Al4Se3S3 (P1) was studied in SOGGA, where its enthalpy of formation equals -0.9 eV atom⁻¹.
Within DFT-r2SCAN, orthorhombic TiNbW2N4 (Amm2) is found to have a DOS near EF (about ±0.2 eV) of 0.274 states/eV per atom.
Within Stillinger-Weber (force field), rhombohedral Cd3Zn2Se2Te3 (R3m) is found to have a Hill-averaged shear modulus GH of 23.06 GPa, a Young's modulus (Voigt–Reuss–Hill average) of 60.04 GPa, an elastic stiffness c11 of 81.55 GPa, an elastic stiffness c12 of 35.13 GPa, an elastic stiffness c13 of 33.01 GPa and an elastic stiffness c33 of 89.37 GPa.
cubic Rb2SiH6 (Fm-3m) was studied in DFT-PBEsol, where its V/N equals 14 Å^3/atom.
orthorhombic In2Al3As3P2 (Imm2) (at 4 GPa) was studied in DFT-r2SCAN, where its longest P–X distance (X = first-shell neighbor) equals 2.499 Å and its relative volume change equals -4.798 %.
ZnCdSn2P3As (P1) (-1% biaxial strain in the (001) plane) was studied in MACE-MPA-0 (machine-learned potential), where its V/N equals 25 Å^3/atom.
anti-ThCr2Si2-type La2BiO2 (+2.25% shear strain between [001] and [100]) was studied in PET-OMAD-S (machine-learned potential), where its lowest Γ-point phonon frequency excluding acoustic modes (imaginary reported as negative) equals 48.40 cm^-1.
CuAu-ordered CuInS2 (P-4m2) (-0.5% biaxial strain in the (001) plane) was studied in DFT-r2SCAN (remark: without LO-TO splitting), where its highest-frequency Γ mode without LO–TO splitting equals 308 cm^-1. Experimentally, unstrained CuInS2 (I-42d) has a highest zone-centre phonon of 328 cm⁻¹ (infrared spectroscopy).
Within rVV10, trigonal silicon telluride (P-31m) is found to have an elastic stiffness c33 of 36.84 GPa, an elastic stiffness c44 of 7.14 GPa, a highest phonon frequency at q = 0 for the cell used in the calculation of 457.9 cm^-1 and a Poisson's ratio (Hill) of 0.323.
Within DFT-r2SCAN, ringwoodite (magnesium orthosilicate) (-1.2% biaxial strain in the (001) plane) is found to have a ΔE vs. the undeformed cell of 3.335 meV/atom and a direction-averaged in-plane stress σip (positive for tension) of -4.870 GPa.
tetragonal CaMgIn (P4/nmm) (at 2 GPa) was studied in DFT-r2SCAN, where its a-axis lattice constant equals 4.412 Å, its lattice constant c equals 8.183 Å, its mass per unit volume equals 3.736 g/cc and its average nearest-neighbour interatomic distance equals 3.068 Å.
Within DFT-HSE06, rhombohedral SrBaBr2 (R-3m) is found to have an enthalpy of formation of -1.7 eV atom⁻¹.
Within PET-OMAD-S (machine-learned potential), orthorhombic RbPSSe2 (Immm) is found to have a K0 of 10 GPa.
Within DFT-PBEsol, cubic VFe4Pd (F-43m) (remark: doubtful) is found to have a K0 of 203 GPa.
rhombohedral La6TeS12 (R-3) was studied in PET-OMat-S (machine-learned potential), where its lowest Γ-point phonon frequency excluding acoustic modes (imaginary reported as negative) equals 55.83 cm^-1.
Within DFT-HSE06, tetragonal LaZrCo2 (P4/mmm) is found to have a calculated band gap of 0.0 eV.
Within PET-MAD-S 1.6 (machine-learned potential), AgHg2Ga (R3m) is found to have a V/N of 21 Å^3/atom.
Ca2PdNiZn (Imm2) (at 20 GPa) was studied in PET-MAD-S 1.6 (machine-learned potential), where its V/N equals 16 Å^3/atom.
monoclinic NiCuAg3 (Cm) (at 16 GPa) was studied in DFT-HSE06, where its lowest Γ-point phonon frequency excluding acoustic modes (imaginary reported as negative) equals 124.7 cm^-1.
Within DFT-HSE06, cassiterite (tin dioxide) is found to have a calculated band gap of 2.8 eV. In experiments on it, the band gap is 3.7 eV (n-type).
Within r2SCAN+rVV10, orthorhombic AuC4N3 (Ima2) (remark: doubtful: it includes the strain energy of another functional's geometry) is found to have an enthalpy of formation of 0.6 eV atom⁻¹.
Within DFT-HSE06, hexagonal InSnSb (P6_3mc) (-1.2% uniaxial strain along [0001]) is found to have a calculated band gap of 0.0 eV.
rhombohedral NaInTe2 (R-3m) was studied in vdW-DF2 (remark: without LO-TO splitting), where its highest-frequency Γ mode without LO–TO splitting equals 159 cm^-1.
Zr2PtSi2 (P4/mbm) was studied in DFT-r2SCAN, where its DOS near EF (about ±0.2 eV) equals 0.434 states/eV per atom.
Within DFT-r2SCAN, L21 TiCo2Al (+2% uniaxial strain along [110], other dimensions held) (remark: without LO-TO splitting) is found to have a highest-frequency Γ mode without LO–TO splitting of 346 cm^-1.
Within PET-MAD-S 1.6 (machine-learned potential), SrZn2GaSn (Imm2) is found to have a lowest Γ-point phonon frequency excluding acoustic modes (imaginary reported as negative) of 21.46 cm^-1.
Within DFT-HSE06, orthorhombic Ag2ZnGeS2Se2 (Fmm2) is found to have a calculated band gap of 1.1 eV.
Within DFT-HSE06, tetragonal TaRh2Zn (I4/mmm) is found to have an enthalpy of formation of -0.8 eV atom⁻¹.
Within DFT-HSE06, trigonal Sc2InAlN4 (P3m1) is found to have a calculated minimum direct band gap of 2.765 eV.
cubic VCu3 (Pm-3m) (on the lattice of VIr3) was studied in HISS, where its total magnetic moment per atom equals 0.9 μB per atom.
WSeCl4 (P-1) was studied in rVV10, where its enthalpy of formation equals -0.9 eV atom⁻¹.
tetragonal Mg2CdZnSe4 (I-42m) was studied in DFT-HSE06, where its V/N equals 26 Å^3/atom.